DFT results

According to rev-vdW-DF2, monoclinic VMo₃Se₄Te₄ (space group Cm, No. 8) (+1% axial strain along [100] at fixed cross-section) has a theoretical bandgap of 0.00 eV.

According to GGA-PBE, In3GaS4 (space group I422) (at 0.5 GPa) has a theoretical bandgap of 0.22 eV.

According to HSEsol, cubic CoLaO₃ (under 10 GPa) has a theoretical bandgap of 2.15 eV. When CoLaO3 (rhombohedral distorted perovskite, R-3c) at ambient pressure is measured, the band gap is 0.6 eV.

According to PBE0@PBE, In8P7As (space group R3) (-3.6% uniaxial strain along [0001]) (remark: doubtful: the step to a band edge, which was taken from another method's bands, may not hold here) has a theoretical bandgap of 0.43 eV.

According to GGA-PBE, monoclinic Ni₃FeB₄ (space group Pm, No. 6) (+5.4% shear deformation between [010] and [001]) has a theoretical bandgap of 0.00 eV.

According to optB88-vdW, InGaAlP3 (space group P3m1) has a theoretical bandgap of 0.77 eV.

At the r²SCAN level, rhombohedral TaVCSi (space group R3m, No. 160) ((0001) in-plane biaxial strain of +2.4%) shows a theoretical bandgap of 0.00 eV.

At the PBE0 level, monoclinic InSc₃Y₂N₆ (space group C2/m, No. 12) shows a theoretical bandgap of 2.50 eV.